We ran r2SCAN+D3(BJ) on a neutral N monovacancy (VN) (7-fold site) in hexagonal Zr2TiNbN4 (space group P-6m2, #187) (72-atom supercell) and found that its N(E) within ~0.4 eV of E_F is 0.343 states/eV per atom. When a Cu-on-Ag substitution (CuAg) (site 1 of 2) in tetragonal PtAg3 (space group I4/mmm, #139) (1 out of 24) is calculated with HSE06 (remark: doubtful: it includes the strain energy of another functional's geometry), the energy of substitution is 0.10 eV. We ran r2SCAN on the tetragonal RhCu8 (1 1 0) surface (space group I4/mmm, #139) (16.1 Å slab) and found that its N(E) within ~0.2 eV of E_F is 0.415 states/eV per atom. We ran HSE06 on a Ge-on-C substitution (Ge(C)) (next to 6 V) in trigonal NbVC (space group P3m1, #156) (1 out of 12) and found that its energy of substitution is 3.79 eV. We ran HSE06 on the orthorhombic CuGe2P3 (1 0 0) surface (space group Imm2, #44) (7.6 Å slab) and found that its ionization potential (IP) is 5.39 eV. We ran PET-OMat-S (machine-learned potential) on monoclinic SnTiNb2S8 (space group Cm, #8) (remark: doubtful: it includes the strain energy of another functional's geometry) and found that its enthalpy of formation is -0.88 eV/atom. When monoclinic W2SeTe3 (space group P2/m, #10) is calculated with rVV10, the enthalpy of formation is -0.08 eV/atom. When the neutral Au self-interstitial (Au(i)) in orthorhombic CaAuAl (space group Pnma, #62) (24-atom cell, chemical potentials of the pure elements) is calculated with PBEsol, the ΔE_f is 1.24 eV. We ran HSE06 on S substituting for N in Sc3AlN2 (space group P63/mmc) (1 in 16) and found that its energy of substitution is 1.33 eV. We ran HISS on orthorhombic YbPtGe (space group Pnma, #62) and found that its calculated band gap E_g is 0.00 eV. Measurements on YbPtGe (Pnma) find a band gap of 0 eV (a metal, no gap). We ran HSE03 on the (001) surface of AlNbO4 (space group P2/c) (4.9 Å film) and found that its conduction band minimum below the vacuum level is 3.82 eV. When the orthorhombic WAs2 (0 1 0) surface (space group Cmc21, #36) (17.6 Å slab) is calculated with PBEsol, the work function φ is 4.86 eV. When the (100) surface of Ti2Ga5 (space group P4/mbm) (4.5 Å film) is calculated with PBEsol, the work function φ is 3.87 eV. When Ag substituting for Ti in Ti2InN (space group P63/mmc) (1 in 16) is calculated with r2SCAN, the length of lattice vector a is 3.100 Å, the lattice parameter c is 14.03 Å, the ⟨d⟩ from the doped site to its 3 NNs is 2.542 Å and the relative change in volume per atom is 1.728 %. We ran r2SCAN on Zr3Sc3Sn2 (space group Fmmm) and found that its average distance from Zr to its 12 nearest neighbors is 3.164 Å. We ran PET-OMat-S (machine-learned potential) on monoclinic Y6Co3Pd2AuC3 (space group C2/m, #12) and found that its enthalpy of formation is -0.60 eV/atom. When a Zn-on-Sn substitution (ZnSn) in tetragonal TiRuIrSn (space group I-4m2, #119) (1 out of 8) is calculated with r2SCAN, the energy of substitution is -0.20 eV. We ran r2SCAN on the cubic MgZrCo2 (1 1 0) surface (space group Fm-3m, #225) (8.6 Å slab) and found that its ⟨d_NN⟩ is 2.541 Å, its slab thickness between the outermost nuclei is 6.981 Å and its shortest nearest-neighbor distance is 2.479 Å. When Y3Ni2CuAl3 (space group P-62m) is calculated with MACE-MPA-0 (machine-learned potential), the stiffness matrix element C44 is 62.18 GPa, the Voigt-Reuss-Hill Poisson ratio ν_VRH is 0.286, the longitudinal acoustic velocity (polycrystalline average) is 5.141 km/s, the transverse wave speed c_T in a polycrystalline solid is 2.816 km/s and the θ_D^el is 353.0 K. We ran HISS+SOC on a Te-on-Se substitution (TeSe) (site 2 of 3) in monoclinic HfSe3 (space group P21/m, #11) (1 out of 24) and found that its calculated widest gap in the density of states around E_F is 1.088 eV and its calculated occupied-unoccupied gap is 1.088 eV. In the lab, undoped HfSe3 (P21/m) shows a band gap of 1.02 eV. We ran LDA on the AlB2-type CrB2 (11-20) surface (space group P6/mmm, #191) (4.4 Å slab) and found that its total magnetic moment per atom is 0.07 μ_B/atom. When the orthorhombic YNiIn2 (0 0 1) surface (space group Cmcm, #63) (7.3 Å slab) is calculated with HSE06, the work function φ is 3.93 eV. When orthorhombic TiV4Mo (space group Cmmm, #65) is calculated with RPA@r2SCAN, the enthalpy of formation is -0.01 eV/atom. When the tetragonal ZrCu2Si2 (1 0 0) surface (space group I4/mmm, #139) (11.2 Å slab) is calculated with LDA, the N(E) within ~0.2 eV of E_F is 0.451 states/eV per atom. When B substituting for O (6-fold site) in BaNb4O6 (space group P4/mmm) (1 in 24) is calculated with SevenNet-l3i5 (machine-learned potential), the energy of substitution is 5.95 eV. When an In-on-Mo substitution (InMo) in rocksaline MgMoN2 (1 out of 8) is calculated with r2SCAN, the length of lattice vector a is 2.950 Å, the lattice parameter c is 10.50 Å, the ⟨d⟩ from the doped site to its 6 NNs is 2.218 Å and the relative change in volume per atom is 2.594 %. When the (001) surface of Y2NiN2 (space group I4/mmm) (11.9 Å film) is calculated with LDA, the calculated band gap E_g is 0.00 eV. When the (0001) surface of VIr3 (space group P63/mmc) (6.5 Å film) is calculated with HSE06, the work function φ is 5.53 eV. We ran PBEsol on Te substituting for S in a sheet of NbS2H (1 in 18) and found that its energy of substitution is 0.86 eV. We ran PET-OMat-S (machine-learned potential) on a neutral H interstitial defect (H(i)) in hexagonal CoPtNi6 (space group P-6m2, #187) (24-atom cell, chemical potentials of the pure elements) and found that its ΔE_f is 0.07 eV. When the hexagonal NbMoN2 (11-20) surface (space group P63/mmc, #194) (4.3 Å slab) is calculated with LDA, the work function φ is 3.87 eV. When monoclinic K2AgAuSeS (space group Cm, #8) is calculated with HSE06, the enthalpy of formation is -0.74 eV/atom.